Be2BiI (11-20) (P3m1, No. 156), d_slab = 4.1 Å
functional: HSE06+D3(BJ)
remark: doubtful: the cells may differ in a second way, such as a distortion that only some of them made, so their differences needn't come from the stated change
valence band maximum below the vacuum level: 5.62 eV

Ge2S2TeSe, 2D slab
functional: DFT (PBE)
average DOS within approximately ±0.4 eV of the Fermi level: 0.321 states/eV per atom

In2BAs3 (11-20) (P3m1, No. 156), d_slab = 6.0 Å
functional: PBEsol+D3
calculated min. direct gap: 0.507 eV

ThB12 (thorium dodecaboride) (Fm-3m, No. 225), (001) facet, d_slab = 11.3 Å
functional: r2SCAN+SOC
γ_surf: 3.63 J/m²

zinc-blende mercury(II) telluride
functional: DFT-LDA
cell volume per atom: 33.9 A^3/atom
expt.: volume = 33.70 Å³/atom (diffraction)

rutile TiO2 (P42/mnm), (001) surface, 5.9 Å film
functional: PBE+U
valence band maximum below the vacuum level: 6.78 eV
expt.: ionisation energy = 7.36 eV (single crystal, (001) face, photoelectron spectroscopy)

Ta3Mo2C5 (Immm, No. 71)
functional: PET-MAD-S 1.6 (machine-learned potential)
formation energy: -0.40 eV/atom

InGaZnO4 (indium gallium zinc oxide) (R3m, No. 160), (11-20) facet, d_slab = 8.2 Å
functional: DFT-LDA
calculated min. direct gap: 1.611 eV
expt.: bulk InGaZnO4 (R-3m): band gap = 3.27 eV (powder, optical gap)